Calculated properties

Q: What does WC give for TiMoN2 (#156) (biaxially strained by -1.5% in the (10-10) plane)?
A: The density of states within about 0.4 eV of the Fermi energy is 0.400 states/eV per atom.

Task: estimate the rigid-ion Morse (force field) result for Ba2ZrSnO6 (#225) (+1.2% shear deformation between [001] and [110]).
Answer: energy relative to the unstrained structure 0.583 meV per atom and shear stress component 1.080 GPa

Q: What does rVV10 give for ordered Ta0.5Nb0.5P (#44)?
A: The V/N is 16 Å^3/atom.

Q: What does optB88-vdW give for BeSiN2 (P-6m2)?
A: The V/N is 10 Å^3/atom.
Experiment gives BeSiN2 (Pna21) a volume of 8.36 Å³/atom (diffraction).

Q: What does PBEsol give for Ba2CuSe3 (#174) (at a pressure of 4.5 GPa)?
A: The V/N is 33 Å^3/atom.

Q: What does PBEsol give for Lu2MoN2O2 (P-6m2)?
A: The crystal density is 9.324 g/cc, the mean distance to the closest neighbouring atom is 2.133 angstrom, the lattice parameter a is 3.304 angstrom, the unit cell dimension c is 9.529 angstrom and the average Lu-site bond length (6 nearest neighbors) is 2.326 angstrom.

Q: What does PBEsol give for In2GaN3 (#156) (biaxially strained by -3% in the (0001) plane)?
A: The energy relative to the unstrained structure is 23.36 meV per atom and the average in-plane stress (σxx + σyy)/2 (tensile > 0) is -9.086 GPa.

Q: What does MACE-MPA-0 (machine-learned potential) give for Al6N3P2As (#156)?
A: The V/N is 15 Å^3/atom.

Task: estimate the RPBE result for TaNbC (#156) (biaxially strained by +1.5% in the (10-10) plane).
Answer: V/N 15 Å^3/atom

Task: estimate the PBE result for V2AlO4 (#141) (biaxially strained by -1.5% in the (001) plane).
Answer: net spin moment 0.0 μB per atom

Task: estimate the PBE result for PbSnS2 (#227) (remark: doubtful: it includes the strain energy of another functional's geometry).
Answer: heat of formation -0.5 eV/atom

Task: estimate the PBEsol result for YGaAl2N4 (#6) (lattice parameters set to InGaAl2N4 values).
Answer: static relative permittivity 11

Q: What does vdW-DF2 give for cadmium zirconate (#161)?
A: The mh* (harmonic average over directions) is 2.407 m_e, the GH is 62.94 GPa, the aggregate Young's modulus Y (VRH) is 164.7 GPa, the elastic tensor component C11 is 256.7 GPa and the elastic tensor component C12 is 122.7 GPa.

Q: What does r2SCAN give for PbIrPAs (P3m1) (-2% biaxial strain in the (0001) plane)?
A: The calculated Eg is 0.0 eV.

Task: estimate the MACE-MPA-0+D3(BJ) (machine-learned potential) result for GeSSe (#156).
Answer: GH 18.82 GPa, aggregate Young's modulus Y (VRH) 49.36 GPa, elastic tensor component C11 127.4 GPa, elastic tensor component C12 53.95 GPa, elastic tensor component C13 13.73 GPa and elastic tensor component C33 44.83 GPa

Q: What does vdW-DF-cx give for greenockite (cadmium sulphide) (biaxially strained by +1% in the (10-10) plane)?
A: The V/N is 25 Å^3/atom.
Experimentally, unstrained CdS (P63mc) has a volume of 25.12 Å³/atom (diffraction).